First-principles data

When Zn5S2Te3 (space group R3m) is calculated with PBE0, the theoretical smallest direct gap is 1.956 eV.
We ran LDA on a two-dimensional crystal of β-gallium(II) sulfide (space group P63/mmc) (4L) and found that its theoretical smallest direct gap is 1.701 eV. In experiments on bulk GaS (P63/mmc), the smallest direct gap is 3.05 eV.
When a (11-20) slab of CaZn2As2 (space group P-3m1) (film 8.4 angstroms in thickness) is calculated with HSE06@PBE, the theoretical smallest direct gap is 1.537 eV.
When a two-dimensional crystal of rucklidgeite (PbBi2Te4) (1-layer-thick film) is calculated with LDA (VWN), the theoretical smallest direct gap is 1.224 eV.